Sc₂TiO₅ in Cmc2₁
functional: r2SCAN+rVV10
shear modulus: 71 GPa
Young's modulus: 187 GPa

Co3Al2B2 in Cmmm
functional: r2SCAN+rVV10
calculated band gap: 0.0 eV

L12 NbRu₃
functional: r2SCAN
shear modulus: 134 GPa
Young's modulus: 349 GPa

Sr₃Bi₂O(110) surface in Pbam
functional: r2SCAN
work function: 3.7 eV

Sc₃BC₃(010) surface in C2/m
functional: r2SCAN
work function: 3.8 eV

MgIn₂N₂ in R3̄m, Hᵢ center
functional: a hydrogen-like model (on r2SCAN's band mass)
remark: a hydrogen-like estimate
defect's donor level, below the conduction-band bottom: 0.00 eV
defect's deepest level, from the nearer band edge: 0.00 eV

SrAu₂In₂ in P4/nmm
functional: r2SCAN
volume: 25 Å³ per atom
measured: SrAu2In2 (Pnma): volume = 24.10 Å³/atom (273 K, diffraction)

Pd₄SiSb in Pnma
functional: r2SCANh
density: 10.01 g/cm³
energy above competing phases: 53 meV/atom

Ho₂NiSi₃ in Fmmm
functional: r2SCAN
volume: 18 Å³ per atom

ordered AgInSe₀.₅S₁.₅(101) surface in C2
functional: r2SCAN
remark: on (101), next to In and S
barrier to splitting adsorbed H2 in r2SCAN: 0.53 eV
barrier to splitting gaseous H2 in r2SCAN: 0.46 eV
energy of H2's fragments side by side in r2SCAN: -0.34 eV
transition-state energy for splitting H2 in r2SCAN: 0.46 eV

ZnWO₄ in P2/c
functional: r2SCAN+U+rVV10, for its lowest face
surface energy: 0.69 J/m²
ionisation energy of the face: 7.43 eV

ZrSnO4 in Cmmm, Sc on Zr's site
functional: r2SCAN, against HSE06's band edges
defect's deepest level, from the nearer band edge: 0.64 eV
defect's acceptor level, above the valence-band top: 0.64 eV

Y₇Sn₃C₂ in I4/mmm
functional: r2SCAN
volume: 25 Å³ per atom

InAsSe in Pbam
functional: HSE06
calculated least direct gap: 1.38 eV

CdIn₄Bi₄S in R3m
functional: r2SCAN+rVV10
net magnetic moment: 0.0 μB per atom

X1-Gd₂SiO₅
functional: an estimate of Ce³⁺'s light (r2SCAN+U ΔSCF and a learned potential's force constants)
estimated Stokes shift of Ce³⁺: 0.17 eV
estimated width of each of Ce³⁺'s two emission bands at 300 K: 167 meV

Hf24Ge7O60(CO4) in P-42m
functional: r2SCAN
formation energy: -3.3 eV per atom

LaBN2 in P-1
functional: G₀W₀@r2SCAN (with r2SCAN's spin-orbit coupling added)
calculated least direct gap by G0W0 with spin-orbit coupling: 3.83 eV
calculated excess of the least direct gap over the band gap by G0W0 with spin-orbit coupling: 0.22 eV

Zr₂Pt(211) surface in I4/mcm
functional: r2SCAN
work function: 4.0 eV

In₂₄MoSi₂₃O₇₂ in C2
functional: r2SCAN
density: 4.78 g/cm³
energy above competing phases: 91 meV/atom
cohesive energy: 5.46 eV/atom

Co₄GaGe₃(21̄1̄3) surface in R3
functional: r2SCAN
surface energy: 1.4 J/m²

LiMnW₂O₈ in C2/c
functional: r2SCAN+U
formation energy: -2.2 eV per atom

Ni₂CrS₄ in Imma
functional: r2SCAN
shear modulus: 42 GPa
Young's modulus: 107 GPa

Sr₃GdAl₈ in R3m
functional: r2SCAN+rVV10
elongation of the equilibrium shape: 1
flatness of the equilibrium shape: 1.07
mean surface energy of the equilibrium shape: 1.038 J/m²
formation energy of a 5 nm particle: -0.163 eV per atom
sphericity of the equilibrium shape: 0.97

NaFeSnO₄(010) surface in Pmc2₁
functional: r2SCAN+U
surface energy: 0.9 J/m²

Sc₃Ni₇Si₄(112) surface in C2/m
functional: r2SCAN
remark: on (112), next to Ni
barrier to splitting adsorbed H2 in r2SCAN: 0.28 eV
transition-state energy for splitting H2 in r2SCAN: -0.15 eV

AgCdGaTe₃ in C222₁
functional: r2SCAN
volume: 32 Å³ per atom

Fe₁₄CoGa in Cmmm
functional: r2SCAN
energy of the cheapest swap of two unlike atoms: -0.13 eV

RbP₃O₈(112̄2) surface in P3̄
functional: r2SCAN
surface energy: 0.5 J/m²

Zr₂Zn₂In(010) surface in Cmmm
functional: r2SCAN
surface energy: 1.6 J/m²

ordered Mg₀.₇₅Cd₀.₂₅Se in P4̄3m, Tl_Cd center
functional: the study of a defect (r2SCAN+rVV10, against HSE06's band edges)
defect's formation energy in mid-gap, under the growth that favours it: 0.46 eV

Ti₃Cu₂ in I4/mmm
functional: r2SCAN
elongation of the equilibrium shape: 1.04
flatness of the equilibrium shape: 1
share of the equilibrium shape on its main form of face: 28 %
mean surface energy of the equilibrium shape: 2.011 J/m²
formation energy of a 5 nm particle: 0.162 eV per atom
sphericity of the equilibrium shape: 0.95